Simulation summary

| crystal | space group | functional | mean atomic volume [Å3/atom] | measured |
|---|---|---|---|---|
| Ag2PdO2 | Immm | vdW-DF2 | 15.6 | volume = 13.56 Å³/atom (diffraction) |
| rhodium monogermanide | Pnma | vdW-DF3-opt2 | 15.2 | volume = 15.01 Å³/atom (diffraction) |
| PrPt | Pnma | BEEF-vdW | 25.3 | - |
| Pd₂HfIn | Fm3̄m | DFT (r2SCAN) | 17.6 | - |
| LaAu | Pnma | BEEF-vdW | 28.6 | - |
| gamma-CuI | F-43m | vdW-DF3-opt2 | 27.2 | volume = 27.74 Å³/atom (diffraction) |
| Aurivillius-phase strontium bismuth niobium oxide | Cmc2₁ | B3LYP | 14.6 | volume = 13.53 Å³/atom (diffraction) |
| B20 rhenium monosilicide | - | optB86b-vdW | 13.7 | volume = 13.61 Å³/atom (diffraction) |